Calculated properties

With PBEsol, we obtain for Ti2GaC MAX phase (P63/mmc) (-3% biaxial strain in the (11-20) plane) an electronic DOS in a window of about ±0.2 eV centered on the Fermi energy of 0.340 states/eV per atom, an elastic strain energy of 29.49 meV atom⁻¹ and a mean biaxial stress (tension positive) of -11.35 GPa.
With r2SCAN, we obtain for YbIn₂O₄ (No. 12) (+1.5% [0001]/[11̄00] shear strain) (remark: 4f levels left out) an orientationally averaged effective hole mass (harmonic average) of 1.677 m₀, an elastic strain energy of 0.348 meV atom⁻¹ and a shear stress of 0.509 GPa.
Calculations on BaNiSe₂O₈ (No. 148) with MS0 yield a magnetic moment per atom of 0.2 μB/atom.
With EAM (force field), we obtain for Ta2Mo5 (R-3m) (-1% biaxial strain in the (10-10) plane) an elastic strain energy of 4.060 meV atom⁻¹ and a mean biaxial stress (tension positive) of -4.040 GPa.
With PBEsol, we obtain for Ta2CrGe3C6 (P3m1) a ΔEf of 0.4 eV atom⁻¹.
With PET-OMat-S (machine-learned potential), we obtain for RePd5Si (P4/mmm) a ΔEf of -0.2 eV atom⁻¹.
With HSE06, we obtain for Ba2SbSnAs (P21/m) a calculated band gap of 0.3 eV.
With PBEsol, we obtain for NaZnSb (P4/nmm) (+3% biaxial strain in the (001) plane, other dimensions held) a calculated band gap of 0.0 eV.
With r2SCAN, we obtain for In3Al2GaN5As (Cm) (-0.5% uniaxial strain along [010]) a lattice parameter along the a axis of 13.07 Å, a length of lattice vector b of 3.387 Å, a cell length c of 8.330 Å, a density of 5.770 g/cm3, an average nearest-neighbor distance of 2.037 Å and a shortest Ga–X distance (X in the first shell) of 2.034 Å.
Calculations on ordered Cd₀.₇₅Zn₀.₂₅S₀.₇₅Te₀.₂₅ (No. 156) (pressure: 2 GPa) with HSE06 yield a calculated Eg (direct) of 0.655 eV.
With PBEsol, we obtain for stannite Cu₂ZnSiTe₄ (No. 121) (ε_[110] = +3%, uniaxial) an elastic strain energy of 4.454 meV atom⁻¹ and an applied uniaxial stress (σ > 0 for tension) of 1.918 GPa.
Calculations on LaIr₂Zn₂ (No. 139) (+3.6% [100]/[001] shear strain) with PBEsol+SOC yield an electronic DOS in a window of about ±0.2 eV centered on the Fermi energy of 0.505 states/eV per atom.
Calculations on C₇H₆N₄S (No. 2) (pressure: 0.5 GPa) with HSE06+D3(BJ) yield a calculated band gap of 2.8 eV.
With PET-OMAD-S (machine-learned potential), we obtain for Cd₂Ga₂Sn₃ (No. 2) (remark: doubtful) a ΔE relative to the P1̄ ordered structure (50% unlike pairs) of -0.218 meV atom⁻¹.
With rev-vdW-DF2, we obtain for Xe (No. 229) a volume per atom of 61 Å^3/atom.
With GFN1-xTB (tight binding), we obtain for Mo₃S₄Se₂ (No. 8) (pressure: 4 GPa) a volume per atom of 17 Å^3/atom.
With PBEsol+DMFT, we obtain for Hf₃V₅Zn₂ (No. 38) a calculated band gap of 0.0 eV.
With PBEsol, we obtain for L12 Pt3Sn (Pm-3m) an electronic DOS in a window of about ±0.2 eV centered on the Fermi energy of 0.305 states/eV per atom and a mean Fermi velocity ⟨vF⟩ of 3.077 10⁵ m/s.
With revTPSS, we obtain for Mg₂Sc₂Ti (No. 139) (remark: doubtful: it includes the strain energy of another functional's geometry) a ΔEf of 0.0 eV atom⁻¹.
Calculations on HfPtS₂Se₂ (No. 8) with r2SCAN+rVV10 (remark: without LO-TO splitting) yield a highest-frequency Γ mode without LO–TO splitting of 360 cm-1.
With rVV10, we obtain for C3H9In (P42/n) (at 3 GPa) (remark: doubtful) an orientationally averaged effective hole mass (harmonic average) of 1.345 m₀.
Calculations on Pt₆PbAl (No. 123) with PBEsol yield a bulk modulus K of 222 GPa.
With vdW-DF2, we obtain for FeIr₂Ga₃ (No. 123) a calculated band gap of 0.0 eV.
Calculations on Fe₅PtPdNi₃ (No. 99) with N12 yield a magnetic moment per atom of 1.6 μB/atom.
With r2SCAN, we obtain for Ru2Rh3Ag3 (Pmm2) (remark: doubtful: it includes the strain energy of another functional's geometry) a ΔEf of 0.4 eV atom⁻¹.
Calculations on VMn₂Si (No. 123) (+3% biaxial (001) strain at constant perpendicular cell length) with PBEsol yield a magnetic moment per atom of 0.2 μB/atom.
With HISS, we obtain for ordered PbSnSe₀.₅S₁.₅ (No. 65) a volume per atom of 26 Å^3/atom.
Calculations on URuSb₂ (No. 129) with PBEsol yield a density of 11.51 g/cm3, an average nearest-neighbor distance of 2.861 Å, a lattice parameter along the a axis of 4.316 Å, a cell length c of 9.025 Å and an average of the 4 shortest interatomic distances from the Ru site of 2.712 Å.
Calculations on In₃BP₂As₂ (No. 35) with HSE06 yield a calculated band gap of 0.8 eV.
With r2SCAN, we obtain for TiSi₃NbC₅ (No. 156) (ε_[0001] = -0.5%, uniaxial) an electronic DOS in a window of about ±0.2 eV centered on the Fermi energy of 0.298 states/eV per atom, an elastic strain energy of 0.364 meV atom⁻¹ and an applied uniaxial stress (σ > 0 for tension) of -1.713 GPa.
Calculations on Ca3V2O8 (C2/m) (-2.25% uniaxial strain along [010]) with GW (G₀W₀@r2SCAN) yield a calculated Eg (direct) of 6.009 eV. In experiments on unstrained Ca3V2O8 (R3c), the optical gap is 3.55 eV (powder, UV-vis diffuse reflectance onset).
Calculations on Pt9LiAg2 (P-3m1) (+1.6% biaxial strain in the (0001) plane) with r2SCAN yield an electronic DOS in a window of about ±0.4 eV centered on the Fermi energy of 0.755 states/eV per atom, an elastic strain energy of 7.397 meV atom⁻¹ and a mean biaxial stress (tension positive) of 4.801 GPa.